DFT results

When scandium monosulfide (No. 194) is calculated with DFT-r2SCAN, the ΔEf is -2.06 eV per atom. Experimentally, ScS (Fm-3m) has a formation enthalpy of -413 kJ/mol (powder, 298 K, mass-loss Knudsen effusion).
We ran DFT-r2SCAN on Li₂PtAl₃O₆ (No. 166) and found that its spectral width of the transparent region above the lowest plasmon frequency is 0.00 eV, its hyperbolic bandwidth is 1.17 eV, its chroma C* is 8, its L* colour parameter is 42, its a* (redness/greenness) is 1 and its b* (yellowness/blueness) is -8.
When Sn₂₃O₄₄ (No. 12) is calculated with an independent-particle absorption spectrum (r2SCAN, shifted to G0W0's gap), the calculated offset of the absorption edge above Eg is 1.87 eV, the birefringence at a wavelength of 589 nm is 0.127 and the index of refraction at 589 nm is 2.02.
When bismuth oxytelluride (No. 139) is calculated with DFT-r2SCAN, the volumetric mass density is 9.43 g/cm^3, the decomposition energy ΔEd (compound minus competing phases) is -7 meV per atom and the cohesive energy of the solid is 3.46 eV per atom.
When cesium metagermanate (No. 12) is calculated with DD-RSH-CAM with spin-orbit coupling, the calculated smallest vertical gap relative to the band gap Eg, both from DD-RSH-CAM is 0.04 eV.
We ran r2SCAN+rVV10 on LiNiAl2 (Fm-3m) and found that its volumetric mass density is 4.02 g/cm^3, its decomposition energy ΔEd (compound minus competing phases) is -17 meV per atom, its cohesive energy of the solid is 3.98 eV per atom and its density of states at the Fermi level is 0.24 per eV per atom.
When KBa₃VSb₄ (No. 218) is calculated with DFT-r2SCAN, the modulus of elasticity in shear is 13 GPa and the Young's modulus is 33 GPa.
We ran RPBE on Ga₂Ge₃O₉ (No. 8) (compare: mixture) and found that its RPBE band gap is 1.22 eV.
When ZnSiN2 (I-42d) (temperature: 300) is calculated with Boltzmann equation in r2SCAN, the κl,avg at room temperature (r²SCAN) is 54.0 W m-1 K-1, the worst-direction phonon thermal conductivity kph at room temperature (Boltzmann transport, r2SCAN) is 52.08 W m-1 K-1, the ratio of maximum to minimum directional lattice thermal conductivity at room temperature from the Boltzmann transport equation with the r2SCAN functional is 1.11, the average phonon broadening relative to mode frequency at room temperature from the BTE with the r2SCAN functional is 0.70 % and the fraction of the phonon thermal conductivity carried by interband tunneling at room temperature (r2SCAN BTE) is 0.34 %.
We ran the Bethe-Salpeter equation (on r2SCAN's bands) on paraelectric LiNbO3 (R-3c) and found that its BSE binding energy of the lowest singlet exciton is 0.430 eV, its exciton singlet–triplet splitting is 45.4 meV, its f_osc (first bright exciton, optimal polarization) is 0.7 per nm³, its first bright exciton's total oscillator strength is 0.48 per nm³, its energy of the first non-dark singlet exciton relative to the lowest singlet is 157 meV and its E(first bright exciton) − E(S1) is 157 meV.
When NaAgIn₂O₄ (No. 194) is calculated with DFT-r2SCAN, the mean atomic volume is 13.5 Å^3/atom.
When Ta₃Sn (No. 223) is calculated with r2SCAN+rVV10, the mean atomic volume is 18.4 Å^3/atom. As measured, Ta3Sn (Pm-3n) has a volume of 18.36 Å³/atom (diffraction).
We ran DFT-r2SCAN on Ca₃Y₂As₃ (No. 193) and found that its bulk modulus B0 is 58 GPa.
We ran optB86b-vdW on Hf(SO4)2 (P-3m1) and found that its volumetric mass density is 4.27 g/cm^3 and its decomposition energy ΔEd (compound minus competing phases) is 10 meV per atom.
When PbSn₃O₈ (No. 148) (bands: hse06, direction: fastest, kelvin: 300, field: 300, length: 50) is calculated with ensemble Monte Carlo (on r2SCAN's valleys corrected by HSE06), the peak electron drift velocity is 2.81 10⁷ cm/s, the field strength at which the electron drift velocity rises to 90% of its maximum is 130 kV/cm, the electron ⟨v⟩ over the first 50 nm travelled at F = 300 kV/cm is 3.61 10⁷ cm/s and the Monte Carlo electron mobility along the field is 380 cm² V⁻¹ s⁻¹.
When Ba4BiZr2SbO12 (R3) is calculated with r2SCAN with independent particles and HSE06's gap, at 589 nm, the refractive-index anisotropy Δn at 589 nm (when below the direct energy gap) is 0.020 and the real part of the refractive index at 589 nm (provided the direct gap exceeds the photon energy) is 2.15.
When Ti2ReOs (Fm-3m) is calculated with DFT-PBEsol, the bulk modulus B0 is 258 GPa.
When Sc₄GeS₃ (No. 123) (spin-orbit: if heavy) is calculated with anisotropic Eliashberg theory in r2SCAN, the superconducting transition temperature from anisotropic Eliashberg theory in r2SCAN, including any correction for spin-orbit coupling is 3.6 K.
When the (101) tetragonal tungsten disilicide surface (No. 139) is calculated with r2SCAN+rVV10, the specific surface energy is 2.57 J/m².
When Sb₂O(SO₄)₂ (No. 92) is calculated with DFT-r2SCAN, the net spin moment is 0.00 Bohr magnetons per atom.
We ran the Boltzmann equation for a metal (on r2SCAN's electron-phonon coupling, with PBEsol's spin-orbit correction) on Hf₃SnN (No. 63) (spin-orbit: if heavy) and found that its intrinsic (phonon-limited) resistivity ρe-ph at room temperature (r²SCAN plus SOC correction, if any) is 58.54 uOhm cm, its phonon-limited resistivity along the most conductive direction at room temperature is 27.73 uOhm cm, its electrical resistivity anisotropy ratio (max/min) is 6.57, its electron λ_mfp (300 K, r2SCAN, any SOC correction applied) is 3.6 nm, its Drude relaxation time at room temperature (r2SCAN, with any spin-orbit correction) is 8.4 fs and its r2SCAN resistivity of a square wire of width 8 nm at room temperature, including any spin-orbit correction is 33.7 uOhm cm.
When CsAlS₂ (No. 15) is calculated with DFT-r2SCAN, the r2SCAN high-frequency relative permittivity is 3.70.
We ran DFT-r2SCAN on GaSiPN₄ (No. 9) and found that its modulus of elasticity in shear is 122 GPa and its Young's modulus is 307 GPa.
When Ca₅In₂Sb₂P₄ (No. 55) is calculated with DFT-r2SCAN, the ΔEf is -1.02 eV per atom.